Calculated properties

Na2ReCl6 (Fm-3m) / GGA-PBE / largest local magnetic moment (spin contribution): 2.478 μ_B
Ta2HfC3 (C2/m, monoclinic), uniaxial strain ε = -1.5% along [010] / GGA-PBE / lattice parameter a: 5.557 Å / unit-cell edge length b: 9.455 Å / unit cell dimension c: 5.567 Å / mass per unit volume: 13.86 g/cc / ⟨d_NN⟩: 2.241 Å / shortest Hf nearest-neighbour distance: 2.273 Å
aluminum nitride (AlN), two-dimensional (2D) nanosheet / PBE+D3 / E_vac − E_CBM: 2.42 eV
Al3Ag (Cmmm, orthorhombic), uniaxial strain ε = -0.8% along [010] / GGA-PBE / D(E) averaged from about 0.2 eV below to about 0.2 eV above E_F: 0.357 states/eV per atom
cuprite (cuprous oxide) / LDA (remark: doubtful: it includes the strain energy of another functional's geometry) / formation energy from the elements: -0.46 eV per atom; vs experiment: formation enthalpy = -170.8 kJ/mol, or -0.5901 eV/atom (298 K)
NiV2Na3O6 (P-1, triclinic) / PBE+U / lattice parameter a: 3.071 Å / unit-cell edge length b: 6.440 Å / unit cell dimension c: 7.055 Å
SnWSe4 (Pmn21, orthorhombic), fixed WSnS4 cell / r2SCAN+rVV10 / D(E) averaged from about 0.4 eV below to about 0.4 eV above E_F: 0.429 states/eV per atom
Hf2BiKO6 (Amm2, orthorhombic), (001) biaxial strain, ε = +2.4% / PET-OMAD-S (machine-learned potential) / volume per atom: 14.3 Å³/atom
Al2GaScN4 (P-42m, tetragonal) / GGA-PBEsol / volume per atom: 11.6 Å³/atom
L21 AlFeCo2 / LAK / net spin moment: 1.26 Bohr magnetons per atom; vs experiment: saturation moment per atom = 1.35 μB (polycrystal, 4.2 K, SQUID magnetometry)
W2VGe3Si3 (Cm, monoclinic), (001) biaxial strain, ε = -3% / GGA-PBEsol / D(E) averaged from about 0.2 eV below to about 0.2 eV above E_F: 0.311 states/eV per atom / strain-induced change in total energy: 39.66 meV atom⁻¹ / avg. in-plane stress (+ = tension): -16.20 GPa
Zn3SSeTe (Imm2, orthorhombic) / GGA-PBEsol / reciprocal of the direction-averaged inverse hole effective mass: 0.230 m_e